Calculated properties

PBE+D3(BJ) gives an atomically thin sheet of MoW₂S₃Se₃ in Cm (1 layer) a cleavage energy of 0.5 J/m2. HSE06@PBE gives the (100) facet of Ga₃PAs₂ in Imm2 (7.9 Å film) a calculated band gap of 1.7 eV. PBE predicts that the (100) facet of InBi (indium bismuthide) in P4/nmm (12.4 Å film) has a surface energy of 0.4 J/m2. PBEsol gives the (110) facet of half-Heusler PdScSb (4.4 Å film) an electron affinity of 3.6 eV. PBEsol gives the (100) facet of AlPtCo₂ in I4/mmm (3.6 Å film) a density of states within about 0.2 eV of the Fermi level of 1.163 states/eV per atom, a spin polarisation near the Fermi level of -37.96 % and a largest spin moment on one atom of 1.520 μB. PET-OMat-S (machine-learned potential) predicts that MgPbSe₂ in R3̄m has a volume of 25 Å³/atom. MACE-MPA-0 (machine-learned potential) gives bcc ruthenium metal a volume of 14 Å³/atom. In the lab, Ru (P63/mmc) shows a volume of 13.55 Å³/atom (diffraction). HSE06 gives a neutral Al-on-As antisite defect (Al_As) in B3 aluminum arsenide (32-atom cell) a calculated widest gap near the Fermi level of 1.081 eV and a calculated gap between filled and empty levels of 0.000 eV. Experiment gives undoped AlAs (F-43m) a band gap of 2.2 eV (298 K). SCAN gives a sheet of BN in P-6m2 (1 layer) an ionization energy of 6.1 eV. HSE06 gives a neutral P vacancy (site 2 of 6) in InAl5P6 in P3m1 (48-atom cell) a calculated widest gap near the Fermi level of 0.593 eV and a calculated gap between filled and empty levels of 0.000 eV. PBEsol predicts that the (100) facet of SnPbTl₂Te₄ in C2/m (7.4 Å film) has a density of states within about 0.2 eV of the Fermi level of 0.722 states/eV per atom. LDA predicts that the (100) facet of GaSc₃N₄ in I4/mmm (9.0 Å film) (remark: doubtful: it includes the strain energy of another functional's geometry) has a surface energy of 1.4 J/m2. HSE06@PBE predicts that the (112̄0) facet of MgCdTe₂ in P3m1 (9.1 Å film) has a calculated band gap of 2.8 eV. PBEsol gives the (100) facet of In₄AgNi in I422 (6.7 Å film) a density of states within about 0.2 eV of the Fermi level of 0.457 states/eV per atom. PBE+D3(BJ) predicts that an atomically thin sheet of Ge₂CO₂ in I4̄m2 (3 layers) has an ionization energy of 7.5 eV. HSE06 predicts that a Cl dopant on an O site (Cl_O) (site 12 of 12) in Sb₂WO₆ in P1̄ (1 in 24) has a calculated widest gap near the Fermi level of 1.121 eV and a calculated gap between filled and empty levels of 0.000 eV. Measurements on Sb2WO6 (P-1) find a band gap of 2.42 eV (nanostructure, UV-vis absorption edge of a suspension). r²SCAN gives Mn substituting for Na in Na2MoO4 in I41/amd (1 in 8) a net spin moment of the cell of 4.001 μB and a largest spin moment on one atom of 4.416 μB. rVV10 predicts that an atomically thin sheet of CdCl₂ (cadmium(II) chloride) in R3̄m (1 layer) has a mean electron mass of 0.46 m_e. PBEsol predicts that the (100) facet of SnGeO₄ in Cmmm (6.5 Å film) has an ionization energy of 8.2 eV. PBE gives the (101̄0) facet of PdTiGe in P6̄2m (13.2 Å film) (remark: doubtful) a density of states within about 0.2 eV of the Fermi level of 0.512 states/eV per atom. PBE predicts that thortveitite-type manganese pyrovanadate has a lattice constant a of 6.419 Å, a lattice constant b of 8.762 Å, a lattice constant c of 5.056 Å, a density of 3.870 g/cm³, a mean distance to the nearest neighbour of 1.806 Å and a β of the conventional cell of 102.3 °. In the lab, it shows a = 6.713, b = 8.725, c = 4.969 Å (beta, monoclinic, diffraction, on the paper's own axes) and a density of 3.79 g/cm³ (thortveitite type, pycnometry). PBE+D3 gives an atomically thin sheet of Sb₂Te₃ (antimony tritelluride) a mean electron mass of 0.11 m_e. MACE-MPA-0 (machine-learned potential) predicts that Ca₄SeS₃O₁₂ in Pm has a shear modulus (Hill average) of 27.17 GPa, a Young's modulus (Hill average) of 71.15 GPa, a highest zone-centre vibration of the computed cell of 876.8 cm⁻¹, an energy of mixing from CaSeO3 and CaSO3 in the Pnma structure of 5.877 meV/atom, a Poisson's ratio (Hill average) of 0.309 and a longitudinal speed of sound in a polycrystal of 5.701 km/s. PBEsol predicts that a (001)-oriented slab of PaC₂ (protactinium dicarbide) (about 9 Å thick, with Ge for the outermost C) (remark: doubtful) has a density of states within about 0.2 eV of the Fermi level of 0.552 states/eV per atom.